Computed values

| Crystal | Symmetry | Case | lab value | Method | Remark | Result |
|---|---|---|---|---|---|---|
| SnSi7C8 | Pm | - | - | GLLB-SC | - | mean electron mass 0.36 electron masses |
| rock-salt GeS | Fm-3m | - | GeS (Pnma): volume = 20.48 Å³/atom (diffraction) | PW91 | - | volume 20.1 Å³ per atom |
| Co2Ni2Ag | R-3m | - | - | PET-OMat-S (machine-learned potential) | - | lowest optical phonon at the zone centre (negative if imaginary) 59.09 cm⁻¹ |
| Al3NP2 | P3m1 | - | - | MACE-MPA-0 (machine-learned potential) | - | bulk modulus 100 GPa |
| ZrTi7Si8 | Pmmm | - | - | DFT-PBEsol | - | energy of formation -0.61 eV per atom |
| Sc2ReO5 | P4/n | - | - | DFT-PBEsol | without LO-TO splitting | top optical phonon 806 cm⁻¹ |
| CaZrSi2 | Amm2 | - | - | DFT-PBEsol | - | longest distance from Zr to its first shell of neighbours 3.044 Å |
| TaMoS2Se2 | P-6m2 | - | - | DFT-PBE | doubtful: it includes the strain energy of another functional's geometry | energy of formation -0.86 eV per atom |
| MnZnS2 | Cm | - | - | DFT-PBEsol | - | shortest distance from Mn to its first shell of neighbours 2.296 Å; longest distance from Mn to its first shell of neighbours 2.369 Å |
| tetragonal BiOCl | P4/nmm | - | volume = 18.52 Å³/atom (diffraction) | CHGNet 0.3.0+D3(BJ) (machine-learned potential) | - | volume 18.4 Å³ per atom |
| CdZnGeO4 | Imma | +1.5% biaxial strain in the (010) plane | - | DFT-PBEsol | - | mean electron mass 0.19 electron masses |
| YPb2NbO6 | Amm2 | - | - | MACE-MPA-0 (machine-learned potential) | - | shear modulus (Hill average) 19.61 GPa; Young's modulus (Hill average) 53.67 GPa; Poisson's ratio (Hill average) 0.368; longitudinal speed of sound in a polycrystal 3.671 km/s; transverse speed of sound in a polycrystal 1.676 km/s; elastic Debye temperature 221.1 K |
| AlCl3 | R-3c | - | - | PET-OMat-S+D3(BJ) (machine-learned potential) | - | bulk modulus 44 GPa |
| CuTlO2 | R-3m | on the lattice of NaTlO2 | - | DFT-PBEsol | - | calculated band gap 0.00 eV |
| TaMo | Cmmm | - | - | DFT-PBE | - | energy of formation -0.11 eV per atom |
| CdSbInS4 | I-4 | - | - | HSE06@PBE | - | calculated smallest direct gap 1.970 eV |
| VMoSeTe3 | - | sheet, +2.4% biaxial strain in its plane | - | DFT-PBE | - | calculated band gap 0.00 eV |
| PbHg2ZnTe4 | Pmm2 | (001) plane strained biaxially by +0.5% | - | DFT-PBEsol | - | energy relative to the unstrained cell 0.137 meV/atom; mean in-plane stress, positive in tension 0.138 GPa |
| ZnIn2Se4 | I-4 | -2% biaxial strain in the (001) plane | unstrained ZnIn2Se4 (defect chalcopyrite, I-4): a = 5.711, c = 11.42 Å (298 K), density = 5.44 g/cm³ | DFT-PBEsol | - | lattice constant a 5.562 Å; lattice constant c 11.73 Å; density 5.590 g/cm³; mean distance to the nearest neighbour 2.491 Å; shortest distance from Se to its first shell of neighbours 2.449 Å; longest distance from Se to its first shell of neighbours 2.604 Å |
| SnGe | I-4m2 | uniaxial strain ∥ [110]: +1% | - | DFT-PBEsol | - | mean transverse strain -0.232 % |
| TiS2 | I-42d | under 0.5 GPa | TiS2 (C6, P-3m1): electron mass = 1.5 m_e (single crystal, 9e+20 carriers per cm³, 298 K, n-type, Ti-rich) | GFN1-xTB (tight binding) | doubtful: it relaxed to a cell whose proportions differ from the given one's by over 8% | mean electron mass 2.59 electron masses |
| ZnF2 | Fm-3m | under 2.5 GPa | - | PET-OMAD-S (machine-learned potential) | - | enthalpy relative to the rutile structure 103.3 meV/atom |
| InGaO3 | Cm | (001) plane strained biaxially by +3.6% | unstrained InGaO3 (β-Ga2O3 type, C2/m): band gap = 3.3 eV (approximate) | GLLB-SC | - | calculated smallest direct gap 2.950 eV |
| Cs2PtCl4 | P4/mmm | - | - | DFT-PBE | - | lowest optical phonon at the zone centre (negative if imaginary) 48.10 cm⁻¹ |
| CaAl2 | P6/mmm | initially P-3m1 | CaAl2 (Fd-3m): formation enthalpy = -100 kJ/mol, or -0.346 eV/atom | vdW-DF-cx | - | energy of formation -0.32 eV per atom |
| Ta3NbO10 | Amm2 | (001) plane strained biaxially by -2.4% | - | DFT-r2SCAN | - | calculated smallest direct gap 3.529 eV |
| In4Ga4P5As3 | Cm | - | - | SevenNet-l3i5 (machine-learned potential) | - | elastic Debye temperature 309.3 K |
| Cs2SnBr3I3 | R3m | - | - | PET-MAD-S 1.6 (machine-learned potential) | - | volume 41.1 Å³ per atom |
| Cd3HgS3Se | Pm | ε = +3% along [001], all other strain components zero | - | PBE+D3 | - | mean electron mass 0.07 electron masses |
| GeZrO3 | Amm2 | - | - | DFT-PBEsol | - | density 5.030 g/cm³; mean distance to the nearest neighbour 1.944 Å; lattice constant a 3.983 Å; lattice constant b 5.788 Å; lattice constant c 6.066 Å; mean distance from the Ge site to its 5 nearest neighbours 2.337 Å |
| YLuO3 | P3m1 | - | - | DFT-PBE | - | lowest optical phonon at the zone centre (negative if imaginary) 116.4 cm⁻¹; mean electronic relative permittivity 4.361; long-wavelength refractive index (mean over directions) 2.088; birefringence (extraordinary less ordinary index) -0.043 |
| SbNiS3 | C2/m | at 4.5 GPa | - | DFT (LDA) | - | density of states within about 0.2 eV of the Fermi level 0.434 states/eV per atom |